DFT results

hybrid DFT (HSE06) gives a (10-10)-oriented C14 Laves phase Mg2Eu surface (10.8 Å thick film) a magnetic moment of 2.5 μB per atom.

DFT (PBEsol) predicts that TiCoAl in No. 107 has a density of states within about 0.2 eV of the Fermi level of 0.941 states/eV per atom, a mean Fermi velocity of 2.327 10⁵ m/s, a shear modulus (Hill average) of 75.50 GPa, a Young's modulus (Hill average) of 194.9 GPa, an elastic constant C11 of 261.1 GPa and an elastic constant C12 of 86.25 GPa.

HISS predicts that a neutral Mg vacancy (V(Mg)) in Mg3Ag3Sn in No. 176 (28-atom host supercell) has a density of states within about 0.4 eV of the Fermi level of 0.244 states/eV per atom.

HISS+SOC gives Ba2Ni3PdP8 in No. 115 (remark: doubtful: the cell and its end members may not have kept one structure) an energy of mixing from BaPd2P4 and BaNi2P4 in the I4/mmm structure of 9.674 meV/atom.

HISS+SOC predicts that a 2D sheet of V2Se in No. 129 (3-layer) has a work function of 4.1 eV.

MACE-MPA-0 (machine-learned potential) gives CrRh in P4/mmm a bulk modulus of 185 GPa.

DFT (PBEsol) gives a (100)-oriented NbSiSb surface in No. 129 (3.6 Å thick film) a density of states within about 0.2 eV of the Fermi level of 1.221 states/eV per atom.

HSEsol predicts that Mn2Ga2Si in P-3m1 has a density of states within about 0.2 eV of the Fermi level of 0.519 states/eV per atom, a spin polarisation near the Fermi level of -62.60 % and a largest spin moment on one atom of 3.100 μB.

DFT (r2SCAN) gives Ru replacing Fe (Ru(Fe)) (next to 8 Fe) in D03 Fe3Ga (site fraction 1/24) (remark: doubtful) a substitution energy of 0.3 eV.

DFT (r2SCAN) predicts that Ca2PdPtIn in No. 5 has a density of 7.245 g/cm³, a mean distance to the nearest neighbour of 2.821 Å, a lattice constant a of 10.14 Å, a lattice constant b of 5.702 Å, a lattice constant c of 8.137 Å and a β of the conventional cell of 104.7 °.

HSE12s gives the (001) surface plane of copper(II) tantalate (CuTa2O6) in No. 2 (17.8 Å thick film) (remark: not the ground state) an electron affinity of 1.9 eV.

PBEsol+DMFT gives MoIr2Al in No. 123 a largest lasting moment of a d shell in the paramagnet of 0.135 μB, a largest instantaneous moment of a d shell of 1.764 μB and a mass enhancement of the quasiparticles of 1.077.

vdW-DF-C09 gives Ca4IrO6 in R-3c a largest spin moment on one atom of 0.539 μB. When it is measured, the ordered moment is 0.42 μB (for Ir, taking the moments' arrangement from a calculation, at 4 K, by neutron diffraction, on a powder).

vdW-DF2 predicts that arsenic (As) in No. 14 has a shear modulus (Hill average) of 8.59 GPa, a Young's modulus (Hill average) of 22.80 GPa and a Poisson's ratio (Hill average) of 0.327. In experiments on As (R-3m), the Young's modulus is 75.8 GPa.

DFT (r2SCAN) predicts that a (110)-oriented rock-salt americium phosphide surface (6.0 Å thick film) has a calculated band gap of 0.0 eV.

AM05 gives RuPt2 in No. 139 a density of states within about 0.4 eV of the Fermi level of 1.364 states/eV per atom.